Mo4Ru6CoNi intermetallic in Cm, +1.5% uniaxial strain parallel to [001] / DFT (PBEsol) / cell volume per atom: 14 Å^3/atom
Au3Cu in Pm-3m / EAM (force field) / longitudinal wave velocity of the polycrystalline aggregate: 3.713 km s⁻¹ / isotropic aggregate V_S: 1.303 km s⁻¹ / Θ_D (elastic): 177.6 K
Ge2S2SeTe in Cm, on the lattice of Sn2S2SeTe / r2SCAN+rVV10 / electronic density of states near the Fermi level (within about 0.2 eV): 0.161 states/eV per atom
Ni8B3C in P422, (110)-plane biaxial strain: -1.2% / SevenNet-l3i5 (machine-learned potential) / cell volume per atom: 9 Å^3/atom
NiFe6Ge6 (nickel iron germanide) in Immm / DFT (r2SCAN) / mass per unit volume: 7.874 g cm⁻³ / mean distance to the closest neighbouring atom: 2.497 Å / length of lattice vector a: 5.026 Å / b: 8.055 Å / unit-cell parameter c: 8.642 Å / mean bond length between the Ni site and its 20 nearest neighbours: 3.051 Å
Ge2N2O in Imm2 / HSE06@PBE / theoretical electronic band gap: 4.1 eV
Fe4SiGe3 in Im-3m / PBEsol+DMFT / largest lasting magnetic moment of any d shell in the paramagnetic regime: 0.150 μB / largest instantaneous d-electron local moment: 1.642 μB / QP mass enhancement: 1.344
FeCuBr2I2 in P1, (010)-plane biaxial strain: +2% / DFT (r2SCAN) / cell volume per atom: 35 Å^3/atom
NpB2 (neptunium boride) in P6/mmm / rMS-RPBEl / cell volume per atom: 11 Å^3/atom; vs observed: volume = 11.49 Å³/atom (diffraction)
Al4B2N2As3P in P1 / DFT (r2SCAN) / median of the energy distribution of optical transitions: 5.380 eV
TaCu2LiSeS3 in C2 / DFT (PBEsol) (remark: doubtful) / electron effective mass m*: 1.03 m0
BiCsSSe in R3m / TASK / theoretical electronic band gap: 2.1 eV
NiGa2O4 in Imma / mTASK / net spin moment: 0.3 μB/atom
Na2CuCl3 in I4/mmm / MACE-MPA-0 (machine-learned potential) / Hill-averaged shear modulus G_H: 12.51 GPa / E_Hill: 32.23 GPa / elastic stiffness c11: 37.64 GPa / elastic stiffness c12: 12.89 GPa / elastic stiffness c13: 20.55 GPa / elastic stiffness c33: 52.20 GPa
Cs4RbKSb2 (cesium rubidium potassium antimonide) in P-62m / hybrid DFT (HSE06) / formation energy: -0.4 eV/atom
In3B3N4P2 in Amm2, pressure: 15 GPa / rev-vdW-DF2 / theoretical electronic band gap: 0.0 eV
MnTiSb2 (manganese titanium antimonide) in P-3m1 / AM05 / electronic density of states near the Fermi level (within about 0.2 eV): 0.712 states/eV per atom / average v_F: 3.578 10⁵ m/s / spin polarization P close to the Fermi level: 4.17 % / largest atomic spin magnetic moment: 3.476 μB
RuCo3Ni3 intermetallic in R3m / DFT (PBEsol) / formation energy: 0.1 eV/atom
InGaBi2 intermetallic in P-4m2 / DFT-LDA / compression modulus: 43 GPa
ScZrNi4Al2 intermetallic in P-6m2 / DFT (PBEsol) / formation energy: -0.6 eV/atom
Zr4Cu3Ni5Sn4 in P-43m / DFT (r2SCAN) / cell volume per atom: 16 Å^3/atom
Cu2MnGa intermetallic in Fm-3m / rVV10 / cell volume per atom: 13 Å^3/atom
C14H12O8S4 in P-1 / r2SCAN+D3(BJ) / longest S–neighbour distance in the first coordination sphere: 1.758 Å
Ni2AuZn intermetallic in P4/mmm, pressure: 7.5 GPa / PBEsol+DMFT / theoretical electronic band gap: 0.0 eV
Pb3Sn3Se5Te in P3m1 / MACE-MPA-0 (machine-learned potential) / lowest zone-center optical phonon frequency (negative if imaginary): 26.03 cm^-1
CaLiGa3 intermetallic in I-4m2, -4.5% [100] uniaxial strain, lateral dimensions fixed / hybrid DFT (HSE06) / electronic density of states near the Fermi level (within about 0.2 eV): 0.292 states/eV per atom / strain-induced change in total energy: 8.779 meV atom⁻¹ / uniaxial tensile stress (negative in compression): -3.281 GPa
SrPd2Si2 (strontium palladium silicide) in P4/nmm / r2SCAN+SOC / electronic density of states near the Fermi level (within about 0.2 eV): 0.424 states/eV per atom
ZnCu2SiS2Se2 in Fmm2, pressure: 8 GPa / DFT-LDA / electron effective mass m*: 0.18 m0
Mg2Hg3ZnS6 (magnesium mercury zinc sulfide) in P3m1 / hybrid DFT (HSE06) / cell volume per atom: 24 Å^3/atom
BaIn2O4 (barium indium oxide) in I4/mmm, lattice fixed to that of SrIn2O4 / DSH / theoretical lowest direct band-gap energy E_dir: 3.295 eV; vs observed: unstrained BaIn2O4 (monoclinic, P21/c): band gap = 2.8 eV (powder, diffuse reflectance)
Ni3As2Te2 in C2/m / DFT (r2SCAN) / theoretical electronic band gap: 0.0 eV
CsAgPdSe2 (cesium silver palladium selenide) in Imm2 / hybrid DFT (HSE06) / cell volume per atom: 31 Å^3/atom